Calculated properties

* CoRh4Ni2Cu in P4mm, on the lattice of CoPt4Ni2Cu: DFT (PBEsol) mean nearest-neighbour distance 2.595 Å, ⟨d⟩ from the Rh site to its 12 NNs 2.640 Å
* MgTaRu₂ in #225: hybrid DFT (HSE06) (remark: doubtful: it includes the strain energy of another functional's geometry) ΔHf -0.51 eV/atom
* Ti₂WMoCo₈ in #156: DFT (PBEsol) lowest zone-center optical phonon frequency (negative if imaginary) 49.11 cm⁻¹
* RuPN in #8: DFT (PBEsol) ΔHf -0.27 eV/atom
* InGa6As7 in R3: HISS calculated band gap 1.46 eV
* Ru4FeAl3 in P4/mmm, -0.75% uniaxial strain along [001]: MS-PBEl net magnetic moment μ 0.00 μB per atom
* HfTaW₂C₄ in #12, biaxial ε∥ = +0.8%, (001) plane: DFT (PBEsol) density of states within about 0.2 eV of the Fermi energy 0.240 states/eV per atom, E_strain 2.914 meV per atom, mean in-plane stress σ∥ (positive = tensile) 5.810 GPa
* BaRhWO₆ in #149: LDA+SOC net magnetic moment μ 0.10 μB per atom
* TiPdGe in #62: MACE-MPA-0 (machine-learned potential) mean atomic volume 15.7 Å³ per atom [measured: TiPdGe (P-62m): volume = 15.52 Å³/atom (293 K, diffraction)]
* Ta₂Cr₂AlC₃ in #194: EV93 net magnetic moment μ 0.32 μB per atom
* Gd₂Ti₂O₇ in #12: DFT (r2SCAN) net magnetic moment μ 1.27 μB per atom
* Sc₂Pd₆B in #225: WC density of states within about 0.2 eV of the Fermi energy 0.710 states/eV per atom